DFT results

Crystal & Symmetry & System & Theory & Formation energy from the elements [eV/atom] & expt. \\
\hline
Ge$_3$O$_3$N$_2$ & Cmc2$_1$ & - & DFT-r2SCAN & -0.92 & - \\
CaSn$_2$As$_2$ & R-3m & - & DFT-r2SCAN & -0.61 & - \\
MgGa$_2$SnP$_4$ & I-4 & - & DFT-r2SCAN & -0.45 & - \\
Cs$_5$SnBi$_2$P & P2$_1$/c & - & r²SCAN+rVV10 & -0.52 & - \\
Ni2GeTe3 & P21 & - & r²SCAN+rVV10 & -0.15 & - \\
AgGaGeSiP$_4$ & I-4 & - & DFT-r2SCAN & -0.20 & - \\
Ge2Po2Te3 & R-3m & - & r²SCAN+D4 & 0.05 & - \\
BiCdO$_2$F & Pnma & - & r²SCAN+rVV10 & -1.68 & - \\
Re$_2$OsAl$_2$ & I4/mmm & - & DFT-r2SCAN & -0.36 & - \\
Rh6VO4(PO4)5 & C2 & - & DFT-r2SCAN & -1.73 & - \\
PdAg$_6$Sn$_4$Si$_6$As$_{12}$ & I-43m & - & DFT-r2SCAN & -0.04 & - \\
TaNb5C6 & C2/m & - & DFT-r2SCAN & -0.65 & - \\
MgSc2O4 & Fd-3m & - & DFT-HSE06 & -3.43 & - \\
Ti$_2$IrCuGe$_2$ & I-42d & - & DFT-HSE06 & -0.62 & - \\
FeSn & P4/mmm & - & DFT-r2SCAN & 0.46 & - \\
Sc8Co7Rh & Pm-3m & - & DFT-r2SCAN & -0.39 & - \\
Mg$_4$Ti$_2$Ta$_3$N$_9$ & C2/m & - & DFT-r2SCAN & -1.42 & - \\
Rh$_2$GeO$_5$ & P-1 & - & DFT-HSE06 & -1.15 & - \\
Hf$_3$RuOs$_2$ & Cmmm & - & DFT-r2SCAN & -0.83 & - \\
AuAlGeSe$_4$ & I-4 & - & DFT-r2SCAN & -0.48 & - \\
ZnGeAsP & Cc & - & DFT-r2SCAN & -0.26 & - \\
ScMo(BO$_3$)$_2$ & R-3 & - & r²SCAN+U & -2.87 & - \\
LiCaN & P2$_1$3 & treated as non-magnetic & DFT-r2SCAN & -0.77 & LiCaN (Pnma): formation enthalpy = -217 kJ/mol (powder, high-temperature oxide melt drop solution calorimetry) \\
Hf2Rh5PtB & P4/mmm & - & DFT-r2SCAN & -0.94 & - \\
Ir$_3$PtGe$_4$ & Pm & - & DFT-r2SCAN & -0.41 & - \\
VO$_2$ & P4/nmm & - & r²SCAN+D4 & -2.55 & V2O4 (P21/c): formation enthalpy = -342 kcal/mol, or -2.47 eV/atom (298 K) \\
AlSiSe & R-3m & - & r²SCAN+D4 & -0.57 & - \\
Sc3TaC2N2 & R-3m & - & DFT-r2SCAN & -1.49 & - \\
Mg$_2$TaN$_3$ & Cmc2$_1$ & - & PBE0 & -1.14 & - \\
Ti$_2$TaNbO$_8$ & P1 & - & r²SCAN+U & -3.18 & - \\
LaBiO$_2$Se & Cmcm & - & DFT-HSE06 & -2.10 & - \\
TaNb$_8$O & Fmmm & - & DFT-r2SCAN & -0.39 & - \\